Computed values

HfSTe, sheet, in-plane ε_xx = ε_yy = +0.5% by PBE => avg. NN distance r_NN 2.669 Å, thickness between the outermost atoms 3.178 Å, shortest Hf–X distance (X in the first shell) 2.550 Å, longest Hf–X distance (X = first-shell neighbor) 2.550 Å
AlFe2Mo (Fm-3m, cubic) by PBE (remark: not the ground state) => net spin moment 0.2 Bohr magnetons per atom
Ga2PAs (P-4m2) by HSE06@PBE => computed E_g (direct) 1.968 eV; vs observed: GaP0.5As0.5 (alloy, F-43m): smallest direct gap 2.04 eV (polycrystal, 1e+17 carriers per cm³, 300 K, electroreflectance)
ordered InSe0.5S0.5 (Pm, monoclinic), ordering with Pm symmetry, 61% of pairs unlike by LDA (remark: doubtful: it includes the strain energy of another functional's geometry) => energy relative to the Pm ordering with 50% unlike pairs -1.470 meV atom⁻¹
Mn3Co3Sn2 (P-4m2), -2.4% biaxial strain in the (001) plane, other dimensions held by PBE => computed E_g 0.0 eV
B2 LaMg (Pm-3m) by vdW-DF-cx => mean atomic volume 30 Å³/atom; vs observed: volume 31.05 Å³/atom (diffraction)
Li3SbO4 (I4/mmm, tetragonal), (001)-plane biaxial strain: +1.6% by PET-OMAD-S (machine-learned potential) => ΔE vs. the undeformed cell 4.507 meV atom⁻¹, average of the two in-plane principal stresses (tension taken as positive) 4.690 GPa
FeW (Cmmm, orthorhombic) by r2SCAN => DOS within ~0.4 eV of E_F 0.651 states/eV per atom, largest on-site spin moment 2.442 Bohr magnetons
SbTaCl8 (P2, monoclinic) by r²SCAN+rVV10 => directionally averaged hole effective mass (harmonic mean) 1.822 m0
InAlO3 (R3c) by PBE => m_e* 0.27 m0
MgMn4O8 (R-3m), spins ferromagnetic by PBEsol => computed E_g 0.0 eV
Zn2HgCdTe4 (I-4, tetragonal), +2.25% [110] uniaxial strain by Stillinger-Weber (force field) => ΔE vs. the undeformed cell 2.335 meV atom⁻¹, uniaxial normal stress (compression negative) 1.108 GPa